We ran r²SCAN on MnRh₂Al₃ (P4/mmm, no. 123) and found that its net magnetic moment is 0.4 μB per atom.

When Ru₇Al₂ (P-3m1, no. 164) (constrained to the Fe₇Al₂ lattice) is calculated with HSE03, the net magnetic moment is 0.3 μB per atom.

We ran r²SCAN on Nd3SnN (Pm-3m) and found that its net magnetic moment is 2.2 μB per atom.

When CoNiAg4 (P4/mmm) (on the lattice of CoNiCu4) is calculated with BLYP, the net magnetic moment is 0.2 μB per atom.

We ran r²SCAN on Mn5Fe3N2 (I4/mmm) and found that its net magnetic moment is 2.5 μB per atom.

We ran LDA on Pb₂VO₄ (I4/mmm, no. 139) and found that its net magnetic moment is 0.1 μB per atom.

When Mn₂GaSi (Cmmm, no. 65) is calculated with vdW-DF-cx, the net magnetic moment is 1.0 μB per atom.

We ran r²SCAN+SOC on KGdTe₂ (R-3m, no. 166) (uniaxial strain ∥ [0001]: -0.8%) and found that its net magnetic moment is 1.7 μB per atom.

We ran PBEsol+SOC on TiZr2V (F-43m) and found that its net magnetic moment is 0.4 μB per atom.

When NaMnSb (P4/nmm, no. 129) (uniaxial strain ∥ [100]: -0.5%) is calculated with LDA, the net magnetic moment is 0.0 μB per atom.

When unstrained Ni0.75Pt0.25 (alloy) is measured, the saturation moment per atom is 0.44 μB. When PtNi₃ (R-3m, no. 166) ([1-100], [0001] shear strain component = +3%) is calculated with HISS (remark: doubtful: the cell isn't fully relaxed), the net magnetic moment is 0.8 μB per atom.

We ran PBEsol+SOC on Fe₂Ni₃Au (P4/mmm, no. 123) and found that its net magnetic moment is 1.2 μB per atom.

We ran r²SCAN on PdNi₂Al (P4/mmm, no. 123) (pressure: 5 GPa) and found that its net magnetic moment is 0.2 μB per atom.

When manganese distannide (P4/mmm, no. 123) is calculated with HSE (remark: not the ground state), the net magnetic moment is 1.4 μB per atom.

When MnGa₂S₂O₂ (C2, no. 5) is calculated with HSE (remark: not the ground state), the net magnetic moment is 0.7 μB per atom.

Experimentally, unstrained MnB2 (AlB2 type, P6/mmm) has a saturation moment per atom of 0.0833 μB (bulk magnetic measurements). When AlB2-type MnB2 (P6/mmm) (+2.25% shear strain between [0001] and [11-20]) is calculated with PBEsol+SOC, the net magnetic moment is 0.0 μB per atom.

We ran MS1 on Nb₃CrC₄ (Pm-3m, no. 221) ((001) plane strained biaxially by +2%, remaining dimensions unchanged) and found that its net magnetic moment is 0.3 μB per atom.

We ran GGA-PBEsol on Cr₇Ir (I4/mmm, no. 139) (remark: doubtful) and found that its net magnetic moment is 0.1 μB per atom.

In experiments on unstrained MnCoNiSn (F-43m), the saturation moment per atom is 1.2 μB (5 K, magnetisation isotherm to 50 kOe). We ran LDA+SOC on MnCoNiSn (F-43m, no. 216) (constrained to the MnCoNiAl lattice) and found that its net magnetic moment is 1.0 μB per atom.

When CrNiF₆ (R-3, no. 148) is calculated with LAK, the net magnetic moment is 0.0 μB per atom.

When Mn₂FeAl (P4/mmm, no. 123) (constrained to the Mn₂FeGa lattice) is calculated with AM05, the net magnetic moment is 1.4 μB per atom.

When Mg2Sc2MoWO8 (C2/m) (+1.5% uniaxial strain along [010], other dimensions held) is calculated with GGA-PBEsol (remark: not the ground state), the net magnetic moment is 0.0 μB per atom.

When Mn₂OsSi (Pmmm, no. 47) (under biaxial strain of -1.2% in the (100) plane) is calculated with OFR2 (remark: doubtful), the net magnetic moment is 0.5 μB per atom.

We ran HSE on NiCd₃O₄ (Pmmm, no. 47) and found that its net magnetic moment is 0.0 μB per atom.